First-principles data

* V$_3$K$_2$O$_8$ fresnoite: r²SCAN+U energy of formation -2.46 eV/atom
* wurtz-stannite HgAg$_2$GeS$_4$ (Pmn2$_1$, No. 31): DFT (r2SCAN) energy of formation -0.30 eV/atom
* YbVO3 (P-1): r²SCAN+U energy of formation -3.10 eV/atom
* Nb$_2$SrKO$_6$ (P4/mmm, No. 123): DFT (r2SCAN) energy of formation -2.98 eV/atom
* Janus SnSeS: r²SCAN+rVV10 energy of formation -0.47 eV/atom
* Cd$_3$PI$_3$ (Pm, No. 6): r²SCANh energy of formation -0.58 eV/atom
* InBa$_2$SbO$_6$ (Fm-3m, No. 225): r²SCAN+rVV10 energy of formation -2.50 eV/atom
* GaPd$_3$Y$_4$ (Pmm2, No. 25): DFT (r2SCAN) energy of formation -0.86 eV/atom
* Al$_5$Co$_6$Mn (Cmmm, No. 65): DFT (r2SCAN) energy of formation -0.46 eV/atom
* CsCl-type IrSc: revTPSS energy of formation -0.97 eV/atom; vs lab value: formation enthalpy -180 kJ/mol (give or take 0.031, by direct synthesis calorimetry)
* N$_3$SO$_2$F (P2$_1$2$_1$2$_1$, No. 19): r²SCAN+rVV10 energy of formation -0.49 eV/atom
* GaBa$_4$O (Cmcm, No. 63): DFT (r2SCAN) energy of formation -0.99 eV/atom